DFT results

With PBEsol, we obtain for NaAgTe [P6_3/mmc] (remark: doubtful: the gap is so narrow that the bands may be inverted) a direction-averaged hole mass mh (harmonic mean) of 0.061 m_e.
Calculations on Mg2ScNi3 [P4/mmm] with PBEsol yield a lowest zone-center optical phonon frequency (negative if imaginary) of 112.6 cm⁻¹.
Calculations on MgZn2S2Te [P3m1] with HISS yield a calculated minimum direct energy gap of 1.841 eV.
Calculations on w-BN [P63mc] (-1.5% uniaxial strain along [11-20]) with PBEsol (remark: without LO-TO splitting) yield a highest optical phonon frequency at Γ of 1125 cm⁻¹. Experimentally, unstrained BN (hexagonal, P63/mmc) has a highest zone-centre phonon of 1370 cm⁻¹ (Lorentz oscillator parameters from literature infrared data).